We ran PBE on the (110) surface of L10 NiFe (P4/mmm) (10.7 Å film) and found that its work function is 4.58 eV.
When a (0001)-oriented surface of TaGeSi (P3_212) (11.1 Å thick film) is calculated with PBE, the work function is 4.23 eV.
We ran r2SCAN on a (11-20)-oriented surface of GaLiHf (P-6m2) (11.0 Å thick film) and found that its work function is 4.04 eV.
When a (100)-oriented surface of PtIrO4 (P-42_1m) (4.6 Å thick film) is calculated with PBEsol, the work function is 6.60 eV.
When a (11-20)-oriented surface of CrZrCN (P3m1) (7.6 Å thick film) is calculated with PBEsol, the work function is 3.19 eV.
We ran PBEsol on the (11-20) surface of TaNbC2 (P-6m2) (9.2 Å film) and found that its work function is 3.62 eV.
We ran PBE on a (110)-oriented surface of Nb (4.6 Å thick film) and found that its work function is 4.06 eV. In experiments on it, the work function is 4.63 eV ((110) face).
When the (010) surface of CoNiGeSi (Pmn21) (10.5 Å film) is calculated with PBE, the work function is 4.48 eV.
When a (0001) film of Zn (≈7 Å thick, Zn → Ag substitution at the outermost Zn sites) is calculated with WC (remark: doubtful), the work function is 4.78 eV.
We ran LDA on a (100)-oriented surface of AlMnY (P4/nmm) (6.3 Å thick film) and found that its work function is 3.24 eV.
When a (001) film of NiSi (≈8 Å thick, Si → Ge substitution at the outermost Si sites) is calculated with PBEsol, the work function is 4.60 eV.
We ran vdW-DF-C09 on a sheet of ZnSiCS (R3m) (1L) (remark: doubtful) and found that its work function is 3.78 eV.